DFT results

Crystal  Symmetry  System  Functional  Remark  Result  measured
cubic RuNi2Cd  Fm-3m  -  PBEsol  -  formation energy 0.32 eV/atom  -
tetragonal ordered Cd0.6Hg0.4S  I-4m2  -  CHGNet 0.3.0+D3(BJ) (machine-learned potential)  -  volume 25.6 Å³/atom  -
rhombohedral AlNi  R-3m  -  PBEsol  -  lattice constant a 2.701 Å; lattice constant c 11.58 Å; density 5.832 g/cm³; mean distance to the nearest neighbour 2.482 Å; shortest distance from Al to its first shell of neighbours 2.482 Å; longest distance from Al to its first shell of neighbours 2.701 Å  AlNi (Pm-3m): density 5.86 g/cm³
trigonal Sb2GaAs3  P3m1  -  PBEsol  -  density 5.149 g/cm³; mean distance to the nearest neighbour 2.582 Å; lattice constant a 3.936 Å; lattice constant c 12.93 Å; mean distance from the Sb site to its 4 nearest neighbours 2.861 Å  -
orthorhombic Ta6HfC7  Immm  -  r2SCAN+rVV10  -  volume 11.2 Å³/atom  -
wurtzite MgTe  -  -  r2SCAN+rVV10  -  electron effective mass 0.19 m_e  -
orthorhombic Ag3Sn4  Amm2  -  MS2  doubtful: it includes the strain energy of another functional's geometry  formation energy 0.03 eV/atom  -
hexagonal Na2ZrWS4  P-6m2  -  PBE  -  calculated band gap 0.00 eV  -
tetragonal Mg2CdZnS4  I-42m  (001)-plane biaxial strain: -1.2%  PBEsol  -  calculated band gap 2.14 eV  -
CrSe2  P-3m1  -3% biaxial strain in the (0001) plane  rev-vdW-DF2  -  strain normal to the (0001) plane 3.439 %  -
trigonal In4Al2As3Sb3  P3m1  -  PBEsol  -  volume 29.6 Å³/atom  -
tetragonal FeO  P42/mmc  -  LDA  not the ground state  density of states within about 0.2 eV of the Fermi level 0.973 states/eV per atom; mean Fermi velocity 1.722 10⁵ m/s; spin polarisation near the Fermi level -66.97 %; largest spin moment on one atom 2.132 μB  FeO (Fm-3m): ordered moment 4.03 μB (for Fe, for the composition Fe₀.₉₉O, at 8 K, by neutron diffraction, on a powder)
rhombohedral CoSnSb2  R3m  -  PBEsol  -  density 6.422 g/cm³; mean distance to the nearest neighbour 2.523 Å; lattice constant a 4.226 Å; lattice constant c 21.12 Å; mean distance from the Co site to its 4 nearest neighbours 2.442 Å  -
trigonal Cd2ZnTe3  P3m1  -  PET-OMAD-S (machine-learned potential)  -  elastic constant C44 15.12 GPa; Poisson's ratio (Hill average) 0.326; longitudinal speed of sound in a polycrystal 3.350 km/s; transverse speed of sound in a polycrystal 1.702 km/s; elastic Debye temperature 178.6 K  -
tetragonal InAgSi2O6  I-42m  -  r2SCAN  -  density 6.787 g/cm³; mean distance to the nearest neighbour 1.913 Å; lattice constant a 5.028 Å; lattice constant c 7.256 Å; mean distance from the Si site to its 6 nearest neighbours 1.819 Å  -
YBa2Cu3O7  Pmmm  -  MACE-MPA-0 (machine-learned potential)  -  volume 13.8 Å³/atom  volume 13.24 Å³/atom (diffraction)
paraelectric hexagonal YMnO3  -  FM spin arrangement  PBEsol  -  largest spin moment on one atom 3.628 μB  YMnO3 (hexagonal, P63cm): ordered moment 2.9 μB (for Mn, 30 K, neutron powder diffraction)
TaNbN2  Amm2  -  MACE-MPA-0 (machine-learned potential)  -  formation energy -1.10 eV/atom  -
monoclinic TiGe2O6  C2  (010)-plane biaxial strain: -3%  HSE06  -  calculated band gap 5.86 eV  -
rhombohedral NiMnO3  R3  -  PBEsol  -  density 5.883 g/cm³; mean distance to the nearest neighbour 1.889 Å; lattice constant a 4.848 Å; lattice constant c 13.45 Å; mean distance from the Ni site to its 6 nearest neighbours 2.011 Å  -
hexagonal MnTe  P63/mmc  (11-20)-plane biaxial strain: +1.5%  PBE  -  magnetic moment 0.00 μB/atom  -
tetragonal VTiCN  P4/mmm  -  PET-OMAD-S (machine-learned potential)  -  elastic constant C44 138.7 GPa; Poisson's ratio (Hill average) 0.248; longitudinal speed of sound in a polycrystal 9.292 km/s; transverse speed of sound in a polycrystal 5.380 km/s; elastic Debye temperature 851.6 K  -
Sn2ZrTiO6  P4mm  -  PBE  -  formation energy -2.38 eV/atom  -
tetragonal ordered Al0.5Ga0.5As  P4/mmm  -  PBE+D3  -  volume 18.8 Å³/atom  -